Ni3Nb (I4/mmm), at 6 GPa
functional: PBEsol
lattice constant a: 3.562 Å
lattice constant c: 7.328 Å
density: 9.606 g/cm³
mean distance to the nearest neighbour: 2.519 Å
mean distance from the Nb site to its 12 nearest neighbours: 2.543 Å
experiment: Ni3Nb (γ'' (body-centred tetragonal), I4/mmm) at ambient pressure: a = 3.624, c = 7.406 Å

Fe6PtNi (P4/mmm), -1.5% biaxial strain in the (110) plane
functional: PBEsol
lattice constant a: 3.920 Å
lattice constant c: 6.091 Å
density: 10.46 g/cm³
mean distance to the nearest neighbour: 2.459 Å
shortest distance from Ni to its first shell of neighbours: 2.435 Å
longest distance from Ni to its first shell of neighbours: 2.435 Å

V2CN (P-3m1), +1% uniaxial strain along [0001]
functional: PBEsol
lattice constant a: 2.768 Å
lattice constant c: 10.59 Å
density: 6.046 g/cm³
mean distance to the nearest neighbour: 2.072 Å
shortest distance from V to its first shell of neighbours: 2.064 Å
longest distance from V to its first shell of neighbours: 2.083 Å

NiAs-type nickel(II) sulfide, -1.5% uniaxial strain along [1-100]
functional: PBE
lattice constant a: 3.420 Å
lattice constant c: 5.203 Å
density: 5.647 g/cm³
mean distance to the nearest neighbour: 2.354 Å
shortest distance from Ni to its first shell of neighbours: 2.354 Å
longest distance from Ni to its first shell of neighbours: 2.602 Å
experiment: unstrained NiS (NiAs type, P63/mmc): density 5.5 g/cm³; unstrained NiS (hexagonal, P63/mmc): a = 9.616 Å

HfGe2NbO8 (C222)
functional: PBE
lattice constant a: 5.505 Å
lattice constant b: 10.20 Å
lattice constant c: 5.504 Å
density: 5.853 g/cm³
mean distance to the nearest neighbour: 1.985 Å
shortest distance from O to its first shell of neighbours: 1.964 Å

karelianite (vanadium(III) oxide), spins ferromagnetic
functional: PBE
lattice constant a: 4.859 Å
lattice constant c: 14.33 Å
density: 5.096 g/cm³
mean distance to the nearest neighbour: 1.972 Å
experiment: V2O3 (corundum, R-3c): a = 4.952, c = 14.005 Å (298 K), density 4.87 g/cm³ (given as specific gravity)

WTi5C3 (Cm)
functional: PBEsol
lattice constant a: 15.71 Å
lattice constant b: 3.056 Å
lattice constant c: 4.977 Å
density: 6.701 g/cm³
mean distance to the nearest neighbour: 2.076 Å
β of the conventional cell: 107.7 °

In2ZnAg2S5 (P3m1), +3% biaxial strain in the (0001) plane
functional: PBE+D3(BJ)
lattice constant a: 4.080 Å
lattice constant c: 34.70 Å
density: 4.455 g/cm³
mean distance to the nearest neighbour: 2.439 Å
shortest distance from Ag to its first shell of neighbours: 2.398 Å
longest distance from Ag to its first shell of neighbours: 2.672 Å

cobalt arsenide (CoAs) (Pnma)
functional: PBEsol
lattice constant a: 5.245 Å
lattice constant b: 3.426 Å
lattice constant c: 5.728 Å
density: 8.637 g/cm³
mean distance to the nearest neighbour: 2.280 Å
shortest distance from Co to another atom: 2.280 Å
experiment: a = 5.28 Å (orthorhombic MnP-type, 300 K, Pnma setting, powder XRD, on the paper's own axes), density 8.22 g/cm³ (300 K)

CaCu5-type SrCu5 (P6/mmm), -1% biaxial strain in the (0001) plane
functional: PBEsol
lattice constant a: 5.130 Å
lattice constant c: 3.986 Å
density: 7.410 g/cm³
mean distance to the nearest neighbour: 2.563 Å
shortest distance from Sr to its first shell of neighbours: 2.962 Å
longest distance from Sr to its first shell of neighbours: 3.248 Å
experiment: unstrained SrCu5 (P6/mmm): a = 5.261, c = 4.058 Å (diffraction)

D019 SnFe3, spins ferromagnetic
functional: PBE
lattice constant a: 5.465 Å
lattice constant c: 4.306 Å
density: 8.536 g/cm³
mean distance to the nearest neighbour: 2.537 Å
experiment: SnFe3 (DO19, P63/mmc): a = 5.46, c = 4.36 Å

ZnPdW6 (P4/mmm), -2.4% uniaxial strain along [110]
functional: PBE
lattice constant a: 3.955 Å
lattice constant c: 7.971 Å
density: 16.98 g/cm³
mean distance to the nearest neighbour: 2.780 Å
shortest distance from Zn to its first shell of neighbours: 2.780 Å
longest distance from Zn to its first shell of neighbours: 2.813 Å

Ba2FeNbO6 (P4/mmm), -3% biaxial strain in the (001) plane
functional: PBEsol
remark: not the ground state
lattice constant a: 3.871 Å
lattice constant c: 8.519 Å
density: 6.755 g/cm³
mean distance to the nearest neighbour: 2.108 Å
shortest distance from Fe to its first shell of neighbours: 1.936 Å
longest distance from Fe to its first shell of neighbours: 2.279 Å

Al8Ga2Fe2Gd (Cmcm)
functional: PBE+U
lattice constant a: 8.846 Å
lattice constant b: 10.15 Å
lattice constant c: 9.118 Å

In2ScYN4 (R-3m), -4.5% uniaxial strain along [11-20]
functional: r2SCAN
lattice constant a: 3.338 Å
lattice constant c: 32.11 Å
density: 6.959 g/cm³
mean distance to the nearest neighbour: 2.275 Å
shortest distance from In to its first shell of neighbours: 2.290 Å
longest distance from In to its first shell of neighbours: 2.421 Å

Fe2OF3 (Cmcm), -1% biaxial strain in the (001) plane
functional: PBE
remark: not the ground state
lattice constant a: 7.003 Å
lattice constant b: 6.572 Å
lattice constant c: 6.236 Å
density: 4.274 g/cm³
mean distance to the nearest neighbour: 1.996 Å
shortest distance from Fe to its first shell of neighbours: 1.890 Å

AlScZnO4 (R3m), at 4 GPa
functional: PBEsol
lattice constant a: 3.196 Å
lattice constant c: 25.11 Å
density: 4.517 g/cm³
mean distance to the nearest neighbour: 1.912 Å

MoSSe, isolated sheet
functional: PBEsol
lattice constant a: 3.201 Å
mean distance to the nearest neighbour: 2.434 Å
height between the outermost atoms: 3.222 Å

K2Hg3Ge2S8 (C2)
functional: PBEsol
lattice constant a: 9.621 Å
lattice constant b: 8.347 Å
lattice constant c: 9.665 Å
density: 4.641 g/cm³
mean distance to the nearest neighbour: 2.385 Å
β of the conventional cell: 94.25 °
experiment: a = 9.595, b = 8.361, c = 9.664 Å (single crystal, 293 K, single-crystal X-ray diffraction, on the paper's own axes); K2Hg3Ge2S8 (orthorhombic, Aea2): density 4.674 g/cm³ (calculated from X-ray cell)

GeSi2 (C2/m), -1.5% biaxial strain in the (001) plane
functional: PBEsol
lattice constant a: 19.95 Å
lattice constant b: 3.841 Å
lattice constant c: 6.786 Å
density: 3.480 g/cm³
mean distance to the nearest neighbour: 2.353 Å
shortest distance from Ge to its first shell of neighbours: 2.379 Å

TiPbO2Te (I4mm), at 5 GPa
functional: PBEsol
lattice constant a: 3.599 Å
lattice constant c: 12.63 Å
density: 8.415 g/cm³
mean distance to the nearest neighbour: 2.281 Å
shortest distance from Ti to its first shell of neighbours: 1.966 Å
longest distance from Ti to its first shell of neighbours: 1.966 Å

ε-tantalum nitride (P-62m), -3% biaxial strain in the (0001) plane
functional: PBEsol
lattice constant a: 5.029 Å
lattice constant c: 2.947 Å
density: 15.05 g/cm³
mean distance to the nearest neighbour: 2.045 Å
shortest distance from N to its first shell of neighbours: 2.002 Å
longest distance from N to its first shell of neighbours: 2.131 Å
experiment: unstrained TaN (hexagonal, P-62m): density 14.36 g/cm³ (theoretical (X-ray) density); unstrained TaN (ε, hexagonal, P-62m): a = 5.185, c = 2.908 Å (powder, Debye-Scherrer X-ray diffraction)

wurtzite CdS (P63mc)
functional: PBE
lattice constant a: 4.203 Å
lattice constant c: 6.840 Å
density: 4.584 g/cm³
mean distance to the nearest neighbour: 2.569 Å
experiment: a = 4.135, c = 6.749 Å (wurtzite, 298 K), density 4.8 g/cm³ (greenockite, specific gravity of mineral)

KYS2 (R-3m)
functional: PBE
lattice constant a: 4.051 Å
lattice constant c: 22.09 Å
density: 3.047 g/cm³
mean distance to the nearest neighbour: 2.880 Å
experiment: a = 4.022, c = 21.85 Å (α-NaFeO2 type)